rock-salt ScS (space group Fm-3m) | DFT-PBE | elastic modulus C44 33.11 GPa | polycrystalline Poisson's ratio ν (Hill average) 0.275 | speed of sound (longitudinal, polycrystalline) 6.904 km/s | aggregate shear-wave velocity V_S 3.848 km/s | elastic-constant Debye temperature T_D 488.6 K
Ge5Na (space group #113) | PET-OMat-S (machine-learned potential) | elastic modulus C44 21.75 GPa | polycrystalline Poisson's ratio ν (Hill average) 0.250 | speed of sound (longitudinal, polycrystalline) 4.103 km/s | aggregate shear-wave velocity V_S 2.368 km/s | elastic-constant Debye temperature T_D 280.8 K
Sn2Te3Zn (space group #164) | PET-MAD-S 1.6 (machine-learned potential) | elastic modulus C44 21.56 GPa | polycrystalline Poisson's ratio ν (Hill average) 0.339 | speed of sound (longitudinal, polycrystalline) 3.137 km/s | aggregate shear-wave velocity V_S 1.549 km/s | elastic-constant Debye temperature T_D 168.3 K
BrY (space group #164) | rVV10 (remark: doubtful: the cell is unstable against strain in DFT) | elastic modulus C44 6.63 GPa | polycrystalline Poisson's ratio ν (Hill average) 0.350
WSiC2 (space group R3m) | MACE-MPA-0 (machine-learned potential) | elastic modulus C44 71.33 GPa
Fe (space group #225) | DFT-PBEsol (remark: doubtful) | elastic modulus C44 269.8 GPa | polycrystalline Poisson's ratio ν (Hill average) 0.250 | speed of sound (longitudinal, polycrystalline) 7.814 km/s | aggregate shear-wave velocity V_S 4.510 km/s | elastic-constant Debye temperature T_D 695.3 K [experiment: Fe (Im-3m): longitudinal speed of sound 5950 m/s, or 5.95 km/s (293 K), Debye temperature 467 K (bulk Fe, approximate value); Fe (phase not stated): transverse speed of sound 3240 m/s, or 3.24 km/s (polycrystal, 293 K, isotropic, unbounded solid); Fe (α, Im-3m): Poisson's ratio 0.29 (298 K)]
W (space group Im-3m) | SCAN | elastic modulus C44 138.5 GPa | polycrystalline Poisson's ratio ν (Hill average) 0.301 | speed of sound (longitudinal, polycrystalline) 5.277 km/s | aggregate shear-wave velocity V_S 2.813 km/s | elastic-constant Debye temperature T_D 375.6 K [experiment: C44 151.4 GPa (cubic, single crystal, 293 K), Poisson's ratio 0.28 (polycrystal, 295 K), longitudinal speed of sound 5.15 km/s, transverse speed of sound 2.86 km/s (298 K), Debye temperature 400 K (low-temperature value)]
FeNO2Sr (space group #123) | PET-OMat-S (machine-learned potential) | elastic modulus C44 40.20 GPa | polycrystalline Poisson's ratio ν (Hill average) 0.268 | speed of sound (longitudinal, polycrystalline) 5.906 km/s | aggregate shear-wave velocity V_S 3.323 km/s | elastic-constant Debye temperature T_D 477.5 K
BiO3Ti (space group #148) | SevenNet-0+D3(BJ) (machine-learned potential) (remark: doubtful: it relaxed to a cell whose proportions differ from the given one's by over 8%) | elastic modulus C44 6.11 GPa | polycrystalline Poisson's ratio ν (Hill average) 0.340
S3Sb2 (space group #166) | PET-OMAD-S+D3(BJ) (machine-learned potential) | elastic modulus C44 33.23 GPa | polycrystalline Poisson's ratio ν (Hill average) 0.294
AsCd2Cl (space group #160) | DFT (LDA) (remark: doubtful: the cell is unstable against strain in DFT) | elastic modulus C44 5.13 GPa | polycrystalline Poisson's ratio ν (Hill average) 0.386
CTi (space group #225), on the lattice of HfC | DFT-PBE | elastic modulus C44 138.3 GPa | polycrystalline Poisson's ratio ν (Hill average) 0.149 | speed of sound (longitudinal, polycrystalline) 7.574 km/s | aggregate shear-wave velocity V_S 4.866 km/s | elastic-constant Debye temperature T_D 688.7 K [experiment: unstrained CTi (phase not stated): Poisson's ratio 0.19 (near-stoichiometric)]
4H-Si | Tersoff (force field) | elastic modulus C44 45.39 GPa | polycrystalline Poisson's ratio ν (Hill average) 0.275 | empirical-model Hv 7.832 GPa | speed of sound (longitudinal, polycrystalline) 8.469 km/s | aggregate shear-wave velocity V_S 4.720 km/s | elastic-constant Debye temperature T_D 576.1 K [experiment: Si (Fd-3m): Vickers hardness 12 GPa, longitudinal speed of sound 9 km/s (anisotropic), Debye temperature 630 K; Si (cubic, Fd-3m): Poisson's ratio 0.28, transverse speed of sound 5.3 km/s]
Heusler AlNi2Ti | DFT (LDA) | elastic modulus C44 107.5 GPa | polycrystalline Poisson's ratio ν (Hill average) 0.332 | speed of sound (longitudinal, polycrystalline) 6.644 km/s | aggregate shear-wave velocity V_S 3.335 km/s | elastic-constant Debye temperature T_D 485.9 K [experiment: Debye temperature 411 K (calorimetric, low-temperature specific heat)]
In7AlP8 (space group P-42m) | PET-OMat-S (machine-learned potential) | elastic modulus C44 43.57 GPa | polycrystalline Poisson's ratio ν (Hill average) 0.272 | empirical-model Hv 4.968 GPa | speed of sound (longitudinal, polycrystalline) 4.907 km/s | aggregate shear-wave velocity V_S 2.745 km/s | elastic-constant Debye temperature T_D 308.5 K
IrLi2MoO6 (space group #148) | PET-OMat-S (machine-learned potential) | elastic modulus C44 120.2 GPa
Sn2SSe (space group R-3m) | DFT-PBE | elastic modulus C44 43.69 GPa | polycrystalline Poisson's ratio ν (Hill average) 0.254 | speed of sound (longitudinal, polycrystalline) 4.068 km/s | aggregate shear-wave velocity V_S 2.336 km/s | elastic-constant Debye temperature T_D 259.5 K
C2Ge2Si3Zr (space group #156) | PET-OMat-S (machine-learned potential) | elastic modulus C44 39.08 GPa | polycrystalline Poisson's ratio ν (Hill average) 0.315 | speed of sound (longitudinal, polycrystalline) 6.146 km/s | aggregate shear-wave velocity V_S 3.192 km/s | elastic-constant Debye temperature T_D 410.9 K
Ga2AlNSb2 (space group I-4m2) | PET-MAD-S 1.6 (machine-learned potential) | elastic modulus C44 34.91 GPa
Pt | DFT-PBEsol | elastic modulus C44 78.18 GPa | polycrystalline Poisson's ratio ν (Hill average) 0.395 | speed of sound (longitudinal, polycrystalline) 4.184 km/s | aggregate shear-wave velocity V_S 1.744 km/s | elastic-constant Debye temperature T_D 238.1 K [experiment: C44 76 GPa (fcc), Poisson's ratio 0.39, longitudinal speed of sound 4.15 km/s, transverse speed of sound 1.7 km/s, Debye temperature 225 K (fcc, 298 K)]
Hg4SSeTe2 (space group P4/mmm) | SevenNet-l3i5 (machine-learned potential) | elastic modulus C44 14.41 GPa | polycrystalline Poisson's ratio ν (Hill average) 0.373 | speed of sound (longitudinal, polycrystalline) 2.719 km/s | aggregate shear-wave velocity V_S 1.222 km/s | elastic-constant Debye temperature T_D 137.8 K
Au2BaSe2 (space group #139) | DFT (LDA) | elastic modulus C44 16.25 GPa | polycrystalline Poisson's ratio ν (Hill average) 0.374 | speed of sound (longitudinal, polycrystalline) 3.280 km/s | aggregate shear-wave velocity V_S 1.472 km/s | elastic-constant Debye temperature T_D 173.3 K
CuS (space group #131) | DFT (LDA) | elastic modulus C44 -9.07 GPa
Co3FeMnNi3 (space group #166) | MACE-MPA-0 (machine-learned potential) | elastic modulus C44 80.70 GPa